DFT results

orthorhombic GeSi$_3$ (space group Pmn2$_1$, no. 31), (110) face, H-terminated 10.4 Å slab by HSE06@PBE => EA 3.33 eV
monoclinic CaCdI$_4$ (space group P2/m, no. 10), isolated sheet, 4-layer-thick film by PBE+D3(BJ) => EA 4.10 eV
rock-salt PbTe (space group Fm-3m), (001) surface, 16.1 Å film by optB88-vdW => EA 4.00 eV [experiment: PbTe (Fm-3m): electron affinity = 4.6 eV (photoemission)]
rock-salt MgS (space group Fm$\bar{3}$m, no. 225), (110) face, t$_{film}$ = 7.3 Å by r2SCAN+D3(BJ) => EA 3.05 eV
GeSb$_2$SeTe$_3$, isolated sheet by PBE (remark: doubtful) => EA 4.22 eV
monoclinic Sn$_2$SSe (space group P2$_1$/m, no. 11), isolated sheet, 2-layer-thick film by LAK => EA 3.20 eV
wurtzite CdS (space group P6$_3$mc, no. 186), (11$\bar{2}$0) face, t$_{film}$ = 6.3 Å by LDA => EA 4.12 eV [experiment: CdS (P63mc): electron affinity = 4.5 eV (n-type)]
monoclinic GaSe (space group C2/m, no. 12), isolated sheet, 2-layer-thick film by rev-vdW-DF2 => EA 4.10 eV [experiment: GaSe (phase not stated): electron affinity = 3.35 eV]